First-principles data

According to PBEsol, MnAl$_6$Sn$_2$ (P$\bar{6}$2m) has a bulk modulus of 75 GPa. According to PBEsol, TaNi$_2$Zn$_3$ (P4/mmm) (remark: without LO-TO splitting) has a highest zone-center phonon frequency of 251 cm-1. According to r2SCAN, V$_4$Nb$_5$ (I4/mmm) has a density of 7.726 g/cm³, a mean distance to the nearest neighbour of 2.696 Å, a lattice constant a of 9.527 Å, a lattice constant c of 3.165 Å and a mean distance from the Nb site to its first shell of neighbours of 2.927 Å. At the HSE06 level, V$_2$Pb (I4/mmm) (in the unit cell of V$_2$Sn) shows a density of states within about 0.2 eV of the Fermi level of 0.379 states/eV per atom and a mean Fermi velocity of 4.809 10⁵ m/s. According to PBEsol, PdCu2F5 (C2/m) (on the lattice of PdAg2F5) (remark: doubtful: the average over energy may be far from the value at the Fermi level itself, and can even change the other way) has a density of states within about 0.2 eV of the Fermi level of 0.472 states/eV per atom. At the MACE-MPA-0+D3(BJ) (machine-learned potential) level, InAlWO6 (P-31c, no. 163) shows a volume of 11.2 Å³/atom. At the HSE06 level, LaCoSn$_6$ (P4/mmm) shows a formation energy of -0.02 eV/atom. At the PBE0 level, Al$_4$B$_3$P$_7$ (Imm2) shows a calculated band gap of 2.13 eV. According to PBEsol, MnFe$_3$Si$_4$ (R3) has a density of states within about 0.2 eV of the Fermi level of 0.782 states/eV per atom, a spin polarisation near the Fermi level of -20.67 % and a largest spin moment on one atom of 0.513 μB. At the PET-OMat-S (machine-learned potential) level, Ta5W2 (C2/m) (-1% biaxial strain in the (001) plane) shows an energy relative to the unstrained cell of 2.893 meV/atom and a mean in-plane stress, positive in tension of -2.667 GPa. According to PBEsol+D3(BJ), Mg2PN3 (Cmc21) has a volume of 10.8 Å³/atom. When it is measured, the volume is 10.87 Å³/atom (diffraction). According to r2SCAN+D3(BJ), n-butane (C$_4$H$_{10}$) (-3.6% (001) biaxial strain, out-of-plane dimension fixed) (remark: doubtful: two programs disagree under rVV10) has a hole mass (harmonic mean over directions) of 3.278 m_e. According to PBEsol, TlCrF6 (R-3) (+1.5% biaxial strain in the (0001) plane, other dimensions held) has a largest spin moment on one atom of 2.707 μB, a magnetocrystalline anisotropy (positive for an easy axis) of -0.004 meV/atom, a magnetocrystalline anisotropy per volume (positive for an easy axis) of -0.042 MJ/m³, an orbital moment of the most magnetic element of -0.045 μB, an energy relative to the unstrained cell of -0.147 meV/atom and a mean in-plane stress, positive in tension of 0.722 GPa. According to GW (G0W0@PBE), InAlP$_2$ (P$\bar{4}$m2) (ε_[001] = +2%, uniaxial) has a calculated band gap of 2.15 eV. In experiments on In0.5Al0.5P (zincblende random alloy, F-43m), the smallest direct gap is 2.6 eV (film, low-temperature optical absorption). At the PBEsol level, KHfTe$_2$ (R3m) shows a density of states within about 0.2 eV of the Fermi level of 0.476 states/eV per atom, a mean Fermi velocity of 4.737 10⁵ m/s, a shear modulus (Hill average) of 21.24 GPa, a Young's modulus (Hill average) of 53.76 GPa, an elastic constant C11 of 64.23 GPa and an elastic constant C12 of 21.76 GPa. According to HSE06, Ni$_7$PdAl$_4$ (Pm) has a calculated band gap of 0.00 eV. At the r2SCAN level, Ru$_2$In$_3$Pb (Fmmm) shows a volume of 21.6 Å³/atom. According to PET-OMat-S (machine-learned potential), CuAsTe (Pbcn) has a volume of 25.4 Å³/atom. According to SCAN+rVV10, SrAg$_6$Sn$_2$ (P4/mmm) has a formation energy of -0.20 eV/atom. According to r2SCAN+D3(BJ), Hg2SO4 (P2/c) (+2.4% biaxial strain in the (001) plane, other dimensions held) has a mean distance to the nearest neighbour of 1.698 Å, a shortest distance from Hg to its first shell of neighbours of 2.242 Å and a longest distance from Hg to its first shell of neighbours of 2.242 Å. At the PBEsol level, chalcopyrite ZnGeP$_2$ ((110)-plane biaxial strain: -1.5%) (remark: doubtful) shows a mean electron effective mass of 0.38 m_e. According to SG4, TiWSe4 (P2/m) (remark: doubtful: it includes the strain energy of another functional's geometry) has a formation energy of -0.73 eV/atom. At the r2SCAN level, HoSb2O4I (P4/mmm) shows a net magnetic moment of 0.50 μB/atom. At the vdW-DF3-opt1 level, H-phase Ti$_2$AlN ((11$\bar{2}$0)-plane biaxial strain: +1.5%) shows a density of states within about 0.2 eV of the Fermi level of 0.480 states/eV per atom.